Simulation summary

Calculations on a free-standing 2D crystal of MoSeTe (two layers, parallel, Te over Se) with PBE+SOC (remark: doubtful) yield an E<sub>vac</sub> − E<sub>CBM</sub> of 4.71 eV.
Calculations on rhombohedral KNaNbO<sub>6</sub>Ta (R3, no. 146) (1 + 1 superlattice) with BLYP yield an atomic volume of 13.3 Å^3/atom.
Calculations on TaRuRhCo (Pmmm) with PBEsol yield an a of 3.738 Å, a b of 3.770 Å, a lattice parameter c of 3.811 Å, a calculated density of 13.72 g cm⁻³, a mean nearest-neighbor separation of 2.655 Å and a mean nearest-neighbour (NN) distance of tantalum for a coordination number of 12 of 2.668 Å.
Calculations on orthorhombic AlAs<sub>2</sub>Ga<sub>2</sub>InN<sub>2</sub> (Pmm2, no. 25) (1 + 1 superlattice) with PBEsol yield a density of states within about 0.4 eV of the Fermi energy of 0.142 states/eV per atom.
Calculations on orthorhombic Ni<sub>3</sub>Sn (Pmmn, no. 59) with LDA yield an atomic volume of 12.2 Å^3/atom. Experimentally, Ni3Sn (Fm-3m) has a volume of 13.37 Å³/atom (diffraction).
With PBE+D3(BJ), we obtain for trigonal CdMgS<sub>4</sub>Zn<sub>2</sub> (P3m1, no. 156) (remark: doubtful: it includes the strain energy of another functional's geometry) a formation energy of -0.97 eV/atom.
Calculations on cubic FeSnTi (F-43m, no. 216) with PET-OMat-S (machine-learned potential) yield a formation energy of -0.10 eV/atom.
With PBEsol, we obtain for PdPtAu2 (P-6m2) (1 + 1 superlattice) an elastic tensor component C<sub>33</sub> of 297.4 GPa and an elastic tensor component C<sub>44</sub> of 30.09 GPa.
With r²SCAN+rVV10, we obtain for a free-standing 2D crystal of BiSbSe<sub>2</sub>Te (two layers, parallel, Se over Se) an IP of 5.70 eV.
With r2SCAN, we obtain for trigonal BiCuPdSn (P3m1, no. 156) a formation energy of -0.15 eV/atom.
With PBE, we obtain for rhombohedral N<sub>2</sub>ScY (R-3m, no. 166) (remark: doubtful: it includes the strain energy of another functional's geometry) a formation energy of -1.75 eV/atom.
Calculations on orthorhombic Ge<sub>2</sub>PdPt (Pmc2<sub>1</sub>, no. 26) (1 + 1 superlattice) with MACE-MPA-0 (machine-learned potential) yield an atomic volume of 16.6 Å^3/atom.